Computed values

MoWSe₄ [P-6m2], (0001) in-plane biaxial strain of +0.75% / HSE06@PBE / calculated direct gap Eg,dir 1.883 eV; vs measured: unstrained MoWSe4 (alloy, P63/mmc): smallest direct gap = 1.56 eV (optical absorption at room temperature)
NbTaC₂ [P-6], (0001) in-plane biaxial strain of +1.5% / DFT-LDA / perpendicular strain ε⊥ along the (0001) normal -1.331 %
AgScBr₄ [P2/m], -1.6% axial strain in the [001] direction / vdW-DF-C09 / cell volume per atom 27.2 Å^3/atom
NbWSe₂Te₂ [P-6m2] / rev-vdW-DF2 / cell volume per atom 23.5 Å^3/atom
Al₆SiGe [P-6m2], +3% [1-100] uniaxial strain, lateral dimensions fixed / PBE+D3(BJ) (remark: doubtful: the k-mesh, or the interpolation on it, may be too coarse) / N(E) within ~0.2 eV of EF 0.456 states/eV per atom
Co₃Pd₃FeMn [P2/m] / MACE-MPA-0 (machine-learned potential) / lowest zone-center optical phonon frequency (negative if imaginary) 73.47 1/cm
alpha-HMnO₂ / DFT-LDA / maximum spin magnetic moment on a single atom 3.644 μ_B
ScCuOSe [Pmm2] / MACE-MPA-0 (machine-learned potential) / lowest zone-center optical phonon frequency (negative if imaginary) 98.62 1/cm
Ga₄PAs₃ [P-4m2] / DFT (PBEsol) / calculated band gap 0.73 eV; vs measured: Ga4PAs3 (alloy, F-43m): band gap = 1.72 eV (film, photoluminescence)
NiCo₂Fe [P4/mmm], +2% axial strain in the [100] direction / DFT-LDA / spin polarization P close to the Fermi level -29.02 % / maximum spin magnetic moment on a single atom 2.392 μ_B / strain-induced change in total energy 2.128 meV atom⁻¹ / σ_uniaxial (tensile > 0) 3.529 GPa
Ge₃Si [R3m], (11-20) in-plane biaxial strain of -1.2% / SevenNet-0 (machine-learned potential) / lowest zone-center optical phonon frequency (negative if imaginary) 72.41 1/cm
antifluorite dimagnesium plumbide, (001) in-plane biaxial strain of -1.5% / DFT (PBE) (remark: without LO-TO splitting) / highest optical phonon frequency at Γ 204 1/cm
LiCsClI [R3m] / DFT (PBE) / mass density 3.539 g/cc / average distance from each atom to its closest neighbor 3.102 Å / unit-cell parameter a 4.546 Å / c-axis lattice parameter 23.77 Å / ⟨d⟩ from the Li site to its 6 NNs 3.020 Å
VBiBr₆, ultrathin sheet, uniaxial strain of +1% parallel to the shortest primitive vector / HSE06 hybrid DFT / E_vac − E_CBM 5.12 eV
Zn₅Se₂Te₃ [I-4m2], +3% axial strain in the [001] direction / DFT (PBE) / unit-cell parameter a 4.213 Å / c-axis lattice parameter 30.80 Å / mass density 5.271 g/cc / average distance from each atom to its closest neighbor 2.586 Å / distance from selenium to the closest atom in its first coordination shell 2.536 Å / longest Se–X distance (X = first-shell neighbor) 2.537 Å
RhMn₃N [Pm-3m], (001) in-plane biaxial strain of +3.6% / SevenNet-0 (machine-learned potential) / cell volume per atom 12.3 Å^3/atom